Calculated properties

Experiment gives Tl3Tb (Pm-3m) a volume of 25.66 Å³/atom (diffraction). LDA+U predicts that AuCu3-type Tl₃Tb (remark: not the ground state) has a mean atomic volume of 25 Å^3/atom. r2SCAN gives a Pt dopant on a Bi site (PtBi) in TaBiBa₂O₆ (R3̄) (1-in-4 replacement) a length of lattice vector a of 6.018 angstrom, a c-axis lattice parameter of 14.62 angstrom, an average of the 6 shortest interatomic distances from the doping site of 2.206 angstrom and an atomic volume change ΔΩ/Ω_0 of -3.110 %. PBEsol+SOC predicts that HP3-silicon(IV) sulfide has a calculated width of the largest electronic gap close to E_F of 3.062 eV and a calculated energy separation between the highest filled and lowest empty states of 3.062 eV. r2SCAN+rVV10 predicts that HfTiSe2Te2 (Cm) has a density of electronic states g(E) within roughly 0.2 eV on either side of the Fermi level of 0.209 states/eV per atom. r2SCAN gives Ta2Mo9 (P-1) a mean atomic volume of 16 Å^3/atom. r2SCAN gives a (001) thin film of Hf₄MgN₅ (thickness ≈ 9 Å, indexed as {100} in the underlying cubic cell) a calculated band gap of 0.0 eV. r2SCAN gives the VAgK₂Cl₆(101̄0) surface (P3̄m1) (11.9 Å thick layer) (remark: doubtful: the reference from which the result counts may be unsound) a surface formation energy of 0.0 J m-2. r2SCAN gives GaPt₂Zr₂Sb (Fdd2) a length of lattice vector a of 8.897 angstrom, a b-axis lattice constant of 8.902 angstrom and a c-axis lattice parameter of 12.56 angstrom. AM05 gives the GaZnAgTe₃(010) surface (Cm) (10.8 Å thick layer) an electron affinity (EA) of 3.6 eV. MACE-MPA-0 (machine-learned potential) gives the neutral C interstitial (Cᵢ) in NiCrSrP₂ (I4̄m2) (25-atom supercell, referenced to the pure elements) a defect formation energy of 1.3 eV. r2SCAN gives the L21 InAg₂Y(110) surface (4.9 Å thick layer) a surface formation energy of 1.0 J m-2. r2SCAN+rVV10 gives the half-Heusler BiNiZr(110) surface (6.6 Å thick layer) a surface formation energy of 1.2 J m-2. HSE06 gives Ga₃Al₅Ge₄O₂₀ (P1) an optical reflectance for 589 nm light of 6.405 %, a real refractive index (589 nm) of 1.678, a 589 nm extinction coefficient of 0.000, a real refractive index (193 nm) of 1.957 and a 193 nm extinction coefficient of 0.116. r2SCAN gives the Zn₂ZrSb(100) surface (I4̄m2) (6.0 Å thick layer) an average distance from each atom to its closest neighbor of 2.781 angstrom, a z_max − z_min of the slab's atomic positions of 4.494 angstrom and a shortest interatomic distance d_min of 2.683 angstrom. PBEsol+DMFT gives the IrCrTi₂(110) surface (Fm3̄m) (4.3 Å thick layer) a max. long-lived d moment (PM state) of 3.698 μB and a maximum short-time (τ = 0) d-shell moment of 3.907 μB. PET-OMat-S (machine-learned potential) gives a W dopant on a Ti site (W_Ti) in AuVTi₂ (P4₂/mmc) (1-in-16 replacement) a substitutional energy of 0.8 eV.